We ran GGA-PBEsol on the (100) surface of GaPO4 (space group I-4) (9.9 Å film) and found that its calculated band-gap energy is 3.25 eV. Measurements on bulk GaPO4 (P3121) find a band gap of 7.1 eV.

When a (11-20)-oriented surface of NiAs-type BiPt (space group P6₃/mmc) (8.7 Å thick) is calculated with r²SCAN (remark: doubtful: it includes the strain energy of another functional's geometry), the surface energy γ is 0.68 J m-2.

We ran GGA-PBEsol on a (0001)-oriented surface of hcp Pd (9.1 Å thick) and found that its work function Φ is 5.39 eV. Measurements on Pd (Fm-3m) find a work function of 5.12 eV (given as chemical potential of solid metal).

When bcc In is calculated with DFT-LDA, the cell volume per atom is 24.9 Å3/atom. In experiments on In (I4/mmm), the volume is 26.02 Å³/atom (diffraction).

We ran PBE+D3(BJ) on a sheet of TaSe2 (space group P63/mmc) (2 layers) and found that its work function Φ is 5.40 eV. When TaSe2 (P63/mmc) is measured, the work function is 5.5 eV (film, 4 layers, in-situ ultraviolet photoemission).

We ran HSE06@PBE on a sheet of Cd2PbBr6 and found that its conduction band minimum below the vacuum level is 3.30 eV.

We ran PBEsol+U on the (100) surface of TiSiO4 (space group Cmmm) (12.5 Å film) (remark: doubtful: it includes the strain energy of another functional's geometry) and found that its surface energy γ is 1.03 J m-2.

We ran HSE06@PBE on K₃O₈Ta (space group I-42m) and found that its calculated band-gap energy is 5.59 eV.